Calculated properties

In the lab, CrB2 (P6/mmm) shows a shear modulus of 175 GPa (single crystal, 300 K, rectangular parallelepiped resonance), a Young's modulus of 540 GPa, a C11 of 583.7 GPa (single crystal, 300 K, rectangular parallelepiped resonance), a C12 of 117.3 GPa (single crystal, 300 K, rectangular parallelepiped resonance), a C13 of 119.7 GPa (single crystal, 300 K, rectangular parallelepiped resonance) and a C33 of 343.3 GPa (single crystal, 300 K, rectangular parallelepiped resonance). Calculations on AlB2-type CrB2 [P6/mmm] with PET-OMat-S (machine-learned potential) yield a shear modulus (Hill average) of 161.5 GPa, a Young's modulus (Hill average) of 404.2 GPa, an elastic constant C11 of 530.2 GPa, an elastic constant C12 of 151.2 GPa, an elastic constant C13 of 184.3 GPa and an elastic constant C33 of 362.0 GPa.

With HSE06+D3, we obtain for GeI3 [R-3, rhombohedral] a volume of 46.6 Å³ per atom.

Calculations on Nb4CoPt3Si4 [Pm] with MACE-MPA-0 (machine-learned potential) yield a shear modulus (Hill average) of 102.9 GPa, a Young's modulus (Hill average) of 272.6 GPa, a Poisson's ratio (Hill average) of 0.325, a longitudinal speed of sound in a polycrystal of 6.136 km/s, a transverse speed of sound in a polycrystal of 3.124 km/s and an elastic Debye temperature of 424.4 K.

Calculations on Ag2Li2TiS4 [I-42m] (-1% uniaxial strain along [001]) with TASK yield a theoretical smallest direct gap of 2.694 eV.

Calculations on ZrSn2S4Se2 [C2/m, monoclinic] with rev-vdW-DF2 yield a formation energy of -0.77 eV per atom.

With vdW-DF-cx, we obtain for the Mn-Au compound Mn2Au3 [I4/mmm, tetragonal] a theoretical band gap of 0.00 eV.

Calculations on SrLa2PbO6 (strontium lanthanum lead oxide) [R-3, rhombohedral] with LAK yield a formation energy of -2.82 eV per atom.

When LiO (P63/mmc) is measured, the volume is 8.37 Å³/atom (diffraction). With DFT-LDA, we obtain for LiO [Cmce] (remark: doubtful: it relaxed to a cell whose proportions differ from the given one's by over 8%) a volume of 8.2 Å³ per atom.

Calculations on TaW3S7Te [P3m1] (+1.5% uniaxial strain along [11-20]) with r2SCAN+D3(BJ) yield a density of states within about 0.4 eV of the Fermi level of 0.197 states/eV per atom, an energy relative to the unstrained cell of 2.709 meV/atom and a uniaxial stress, positive in tension of 3.008 GPa.

With DFT (PBEsol), we obtain for CsMg4SbAs2 [P4/mmm, tetragonal] a volume of 28.1 Å³ per atom.

Calculations on NbTi2SSe5 [P3m1] with rev-vdW-DF2 yield a density of states within about 0.2 eV of the Fermi level of 0.455 states/eV per atom.

Calculations on Ti3WSe3Te5 [P3m1, trigonal] with r2SCAN+rVV10 yield a density of 6.529 g/cm³, a mean distance to the nearest neighbour of 2.666 Å, a lattice constant a of 3.595 Å, a lattice constant c of 27.33 Å and a mean distance from the W site to its 6 nearest neighbours of 2.668 Å.

With DFT-LDA, we obtain for C2H9N4O4P [Cc] a theoretical band gap of 4.74 eV.

Calculations on ordered Mg0.25Cd0.75Se [R3m, rhombohedral] with HSE06 hybrid DFT yield a density of 4.966 g/cm³, a mean distance to the nearest neighbour of 2.627 Å, a lattice constant a of 4.312 Å, a lattice constant c of 42.20 Å and a mean distance from the Se site to its 4 nearest neighbours of 2.640 Å.

Calculations on TiMn2Se6 (titanium manganese selenide) [P-3m1, trigonal] (under an applied pressure of 4 GPa) with HSE12 yield a largest spin moment on one atom of 3.789 μB.

With DFT (PBEsol), we obtain for Mn2SiGe [P21] a mean distance from the Mn site to its 13 nearest neighbours of 2.606 Å.

With DD-r2SCANH, we obtain for TeSe3O [P1, triclinic] (under biaxial strain of +3% in the (001) plane, other dimensions fixed) a theoretical band gap of 1.83 eV.

Calculations on InWN3 [Pmc21] with PET-OMAD-S (machine-learned potential) yield a volume of 12.4 Å³ per atom.

With r2SCAN+D3(BJ), we obtain for Nb5Se2 (niobium selenide) [I4/mmm, tetragonal] (at the lattice parameters of Nb5Te2) a mean distance to the nearest neighbour of 2.762 Å and a mean distance from the Se site to its 9 nearest neighbours of 3.042 Å.

In the lab, GeTe (Fm-3m) shows a volume of 26.81 Å³/atom (diffraction). Calculations on alpha-GeTe with HSE06 hybrid DFT yield a volume of 27.4 Å³ per atom.

Experiment gives NiFe (P4/mmm) a volume of 11.49 Å³/atom (diffraction). With DFT (PBEsol), we obtain for the Ni-Fe compound NiFe [Pm-3m, cubic] a volume of 11.1 Å³ per atom.

With DFT (PBEsol), we obtain for Pb4CaTe5 (lead calcium telluride) [R-3m, rhombohedral] a theoretical band gap of 0.83 eV.

Calculations on LiAgSn2Te2F2 [P-4m2, tetragonal] with DFT-LDA yield a volume of 20.0 Å³ per atom.

With DFT (PBEsol), we obtain for Pb2SnZn2Te5 (lead tin zinc telluride) [R3m, rhombohedral] a formation energy of -0.24 eV per atom.

Calculations on Mn2RuC6N6 [P-31m, trigonal] with HSE12s yield a theoretical band gap of 4.74 eV.

With HSE06 hybrid DFT, we obtain for LuScTe2 (lutetium scandium telluride) [P-3m1, trigonal] a theoretical band gap of 0.00 eV.

With DFT (PBEsol), we obtain for the Fe-Ni compound Fe3Ni [P4/mmm, tetragonal] a bulk modulus of 202 GPa.

Calculations on the Zn-Ga-Mg compound Zn2GaMg [Pmma, orthorhombic] with r2SCAN meta-GGA yield a volume of 16.4 Å³ per atom.

Calculations on C22H10Cl4N2 [P-1, triclinic] (under an applied pressure of 1 GPa) with r2SCAN+D3(BJ) yield a theoretical smallest direct gap of 1.454 eV.

With HSE06 hybrid DFT, we obtain for the Co-Pt-Ni compound Co2Pt2Ni3 [C2/m, monoclinic] (uniaxially strained by +1.6% along [010]) (remark: doubtful: it relaxed to a cell whose proportions differ from the given one's by over 8%) a theoretical band gap of 0.00 eV.

Calculations on C7H10O5 [P21] (at 1.5 GPa) with GLLB-SC yield a theoretical band gap of 7.04 eV.

With optB88-vdW, we obtain for the W-Pt-Al compound WPt2Al4 [R-3m, rhombohedral] a density of states within about 0.4 eV of the Fermi level of 0.605 states/eV per atom.